Computed values

[MACE-MPA-0 (machine-learned potential)] Pt₂CoNiGe₂ in P-4m2: volume per atom = 13.9 Å³/atom
[rev-vdW-DF2] VTe₂ in P6₃mc: volume per atom = 25.1 Å³/atom; vs expt.: VTe2 (C2/m): volume 24.47 Å³/atom (diffraction)